Computed values

compound & space group & experiment & functional & result \\
\hline
tetragonal Cs2Ti3O7 & P-42_1m & - & r2SCAN & magnetic moment 0.00 μB per atom \\
NaCl-type SrSe & - & volume = 30.23 Å³/atom (diffraction) & optB86b-vdW & V/N 30.4 Å³/atom \\